{"compound": "Si", "space_group": "No. 206", "method": "GFN1-xTB (tight binding)", "volume [Å³ per atom]": 20.2, "measured": "volume = 18.26 Å³/atom (diffraction)"}
{"compound": "Pt3NiGeSi3", "space_group": "No. 6", "system": "+2% [001] uniaxial strain", "method": "r2SCAN", "density of states within about 0.2 eV of the Fermi level [states/eV per atom]": 0.289, "energy relative to the unstrained cell [meV/atom]": 3.427, "uniaxial stress, positive in tension [GPa]": 3.607}
{"compound": "RbAgCl2", "space_group": "P4/mmm", "method": "PBEsol", "shear modulus (Hill average) [GPa]": 10.12, "Young's modulus (Hill average) [GPa]": 27.16, "elastic constant C11 [GPa]": 40.89, "elastic constant C12 [GPa]": 32.04, "elastic constant C13 [GPa]": 12.23}
{"compound": "TaNb3C4", "space_group": "No. 166", "method": "MACE-MPA-0 (machine-learned potential)", "volume [Å³ per atom]": 11.4}
{"compound": "HfZrS4", "space_group": "P-4m2", "method": "PBE", "lowest optical phonon at the zone centre (negative if imaginary) [cm⁻¹]": -66.46}
{"compound": "InAl2", "space_group": "No. 139", "method": "LDA", "density of states within about 0.2 eV of the Fermi level [states/eV per atom]": 0.417, "mean Fermi velocity [10⁵ m/s]": 12.10}
{"compound": "fluorite TiO2", "method": "optB88-vdW", "volume [Å³ per atom]": 9.4, "measured": "TiO2 (P42/mnm): volume = 10.41 Å³/atom (diffraction)"}
{"compound": "OsSe2", "space_group": "No. 58", "method": "LDA", "shear modulus (Hill average) [GPa]": 103.1, "Young's modulus (Hill average) [GPa]": 257.5}